HSE06@PBE gives Si₂GeO₆ in C222, #21 ((001) plane strained biaxially by +2%) a calculated E_gap of 6.6 eV. rSCAN gives the zirconium tantalum silicide ZrTaSi₄ in F222, #22 a calculated E_gap of 0.0 eV. HSE06@PBE gives lead zirconate (PbZrO₃) in Amm2, #38 a calculated E_gap of 3.7 eV. PBE0 predicts that the cadmium zinc oxide CdZn₅O₆ in P3m1, #156 (16 GPa) has a calculated E_gap of 2.3 eV. rev-vdW-DF2 predicts that alpha-germanium selenide ((100) plane strained biaxially by -1.6%) has a calculated E_gap of 0.3 eV. When unstrained GeSe (orthorhombic, Pnma) is measured, the band gap is 1.16 eV. GW (G₀W₀@PBE) predicts that cubic perovskite calcium stannate in Pm3̄m, #221 has a calculated E_gap of 3.5 eV. When CaSnO3 (Pnma) is measured, the band gap is 4.4 eV (powder, diffuse reflectance). HSE06@PBE predicts that SnGe₃TeSe₃ in Pm, #6 ((001) plane strained biaxially by +0.8%) has a calculated E_gap of 1.1 eV. HSE06@PBE predicts that cesium antimony iodide (Cs₃Sb₂I₉) in P3̄m1, #164 has a calculated E_gap of 2.0 eV. As measured, it has a band gap of 2.04 eV (2D layered, approximate). GW (G₀W₀@PBE) predicts that CdI2-type magnesium iodide ((0001) in-plane biaxial strain of +2.4%, no out-of-plane cell relaxation) has a calculated E_gap of 5.0 eV. revPBE predicts that the strontium niobium ruthenium oxide Sr₃NbRu₂O₉ in Cmmm, #65 ((001) plane strained biaxially by -1%) has a calculated E_gap of 0.0 eV. HSE06@PBE gives wurtzite aluminum antimonide in P6₃mc, #186 ((0001) plane strained biaxially by +2.25%) a calculated E_gap of 1.2 eV. When unstrained AlSb (phase not stated) is measured, the band gap is 1.6 eV (indirect, conduction minimum near X). PBE0@PBE gives the yttrium gallium aluminum nitride YGaAl₄N₆ in Cm, #8 ((001) plane strained biaxially by -0.5%) a calculated E_gap of 4.7 eV. PBE0 predicts that the barium calcium titanium oxide BaCaTi₂O₆ in Fm3̄m, #225 ((111) in-plane biaxial strain of +1.5%, no out-of-plane cell relaxation) has a calculated E_gap of 3.9 eV. rev-vdW-DF2 gives In₂NP in P3̄m1, #164 a calculated E_gap of 0.0 eV. HSE06@PBE predicts that rutile SnO2 in P42/mnm (-3% uniaxial strain along [001]) has a calculated E_gap of 2.9 eV. As measured, unstrained SnO2 (P42/mnm) has a band gap of 3.6 eV (0 K). GW (G₀W₀@PBE) predicts that B₃As₂Sb in P3m1, #156 (uniaxial [0001] strain of -2.4%) has a calculated E_gap of 1.3 eV. HSE06@PBE gives the indium gallium aluminum oxide InGaAl₂O₆ in R3, #146 a calculated E_gap of 4.6 eV. optB86b-vdW predicts that ordered Ta₀.₄Nb₀.₆C in P6̄m2, #187 (keeping the Ta₂Nb₃N₅ lattice) has a calculated E_gap of 0.0 eV. HSE06@PBE gives wurtzite-derived magnesium germanium nitride ((100) plane strained biaxially by +2%) a calculated E_gap of 4.1 eV. Experimentally, MgGeN2 (Pna21) has a band gap of 4.28 eV (film, optical transmittance). HSE06@PBE predicts that a nanosheet of BiSnSbSe₄ has a calculated E_gap of 0.8 eV. HSE06 predicts that cubic strontium hafnate in Pm3̄m, #221 has a calculated E_gap of 5.3 eV. In the lab, it shows a band gap of 6.1 eV (cubic perovskite). revTPSS gives MoWGe₂Si₂ in Cm, #8 ((010) plane strained biaxially by -2%) a calculated E_gap of 0.0 eV. HSE06 predicts that hexagonal diamond silicon has a calculated E_gap of 1.1 eV. In the lab, it shows an optical gap of 1.2 eV (4H, single crystal). HSE06 predicts that ScYSi₂O₇ in C2, #5 has a calculated E_gap of 6.8 eV.